InScSe3 (R-3c) / PW91 (remark: doubtful: it includes the strain energy of another functional's geometry) / formation energy: -1.02 eV/atom
tetragonal Ba2ZrSnO6 (P4/mmm) / GGA-PBEsol / average electron effective mass: 0.31 m0
cubic SiSn (Fm-3m) / DFT-LDA / DOS near E_F (about ±0.2 eV): 0.501 states/eV per atom / ⟨v_F⟩: 13.31 10⁵ m/s / total-energy difference E − E_C222: 34.86 meV per atom
orthorhombic Hf4Nb3 (Imm2) / GGA-PBE / DOS near E_F (about ±0.2 eV): 1.420 states/eV per atom
tetragonal Hf2Zr2NbN5 (I4/mmm), under an applied pressure of 10 GPa / GGA-PBE / length of lattice vector a: 3.166 Å / cell parameter along the c axis: 22.51 Å / density: 10.34 g/cm3 / nearest-neighbor distance averaged over all atoms: 2.221 Å / shortest Nb–neighbor distance in the first coordination shell: 2.239 Å / longest center-to-vertex distance in the Nb coordination polyhedron: 2.248 Å
ReO3-type AlF3, +1% biaxial strain parallel to (001) / r2SCAN+D3(BJ) / mean atomic volume: 12.0 Å³/atom; vs experimental value: unstrained AlF3 (R-3c): volume = 10.90 Å³/atom (diffraction)
monoclinic CaBaO4 (P2_1/c) / MACE-MPA-0+D3(BJ) (machine-learned potential) / formation energy: -2.13 eV/atom
tetragonal SnZnO2 (P4mm) / optB88-vdW (remark: doubtful: the cell is unstable against strain in DFT) / bulk modulus: 45 GPa
cubic NiRu3Si8 (Pm-3m) / DFT-LDA / formation energy: -0.36 eV/atom
trigonal Ce2TiO6 (P-3m1) / GGA-PBE / average electron effective mass: 3.70 m0
InAl2P3 (P3m1), +3.6% shear strain between [0001] and [1-100] / GW (G₀W₀@LDA) / computed E_g^dir: 2.281 eV
hexagonal WP (P6_3/mmc), 2.5 GPa, wurtzite starting geometry / GGA-PBEsol / mean atomic volume: 17.3 Å³/atom; vs experimental value: WP (Pnma) at ambient pressure: volume = 14.39 Å³/atom (diffraction)